First-principles data

1. Ge₂N₂O in Cmc2₁, no. 36: PET-OMAD-S (machine-learned potential) Tr(κ_L)/3 at 300 K 32.24 W/(m K), average κ_L at 300 K (isotopically pure) 33.86 W/(m K)
2. cubic CdTe: PET-MAD-S 1.6 (machine-learned potential) Tr(κ_L)/3 at 300 K 5.810 W/(m K), average κ_L at 300 K (isotopically pure) 5.933 W/(m K) [lab value: thermal conductivity = 7.5 W/(m K) (300 K)]
3. InGa₂P₃ in C222, no. 21: PET-MAD-S 1.6+D3(BJ) (machine-learned potential) Tr(κ_L)/3 at 300 K 40.70 W/(m K), average κ_L at 300 K (isotopically pure) 41.99 W/(m K)
4. sinoite (Si₂N₂O), (010) in-plane biaxial strain of -4.5%: PET-OMAD-S (machine-learned potential) Tr(κ_L)/3 at 300 K 63.83 W/(m K), average κ_L at 300 K (isotopically pure) 64.68 W/(m K)
5. Ga₄P₃Bi in P4̄3m, no. 215: PET-MAD-S 1.6 (machine-learned potential) Tr(κ_L)/3 at 300 K 15.21 W/(m K), average κ_L at 300 K (isotopically pure) 15.46 W/(m K)
6. GeSi₅ in Imm2, no. 44, at 6 GPa: PET-OMAD-S (machine-learned potential) Tr(κ_L)/3 at 300 K 41.76 W/(m K), average κ_L at 300 K (isotopically pure) 44.85 W/(m K)
7. chalcopyrite In₀.₅Ga₀.₅As: PET-OMat-S (machine-learned potential) Tr(κ_L)/3 at 300 K 13.72 W/(m K), lattice thermal conductivity κ_⊥ (normal to c) at 300 K 14.28 W/(m K), c-axis component of the lattice thermal conductivity tensor at 300 K 12.61 W/(m K), average κ_L at 300 K (isotopically pure) 13.78 W/(m K) [lab value: In0.5Ga0.5As (alloy, F-43m): thermal conductivity = 0.05 W/(cm K) (polycrystal, lattice part, minimum of the alloy series)]
8. zinc-blende GaN: DFT (PBEsol) Tr(κ_L)/3 at 300 K 201.3 W/(m K), average κ_L at 300 K (isotopically pure) 278.8 W/(m K) [lab value: GaN (P63mc): thermal conductivity = 2 W/(cm K) (300 K)]